Calculated properties

PBEsol+DMFT at 600 K with a fixed double counting, paramagnetic gives YMn2Si2 (I4/mmm) (double counting: fixed, kelvin: 600) a paramagnet's gap by DMFT of 0.0 eV, a paramagnet's largest lasting local moment along one axis by DMFT of 2.1 μB and a largest instantaneous local moment along one axis by DMFT of 2.72 μB.
HSE06 predicts that 2H-lead(II) iodide (P-3m1) has a theoretical band gap of 3.1 eV. When PbI2 (P-3m1) is measured, the band gap is 2.5 eV (earlier measurements by other methods).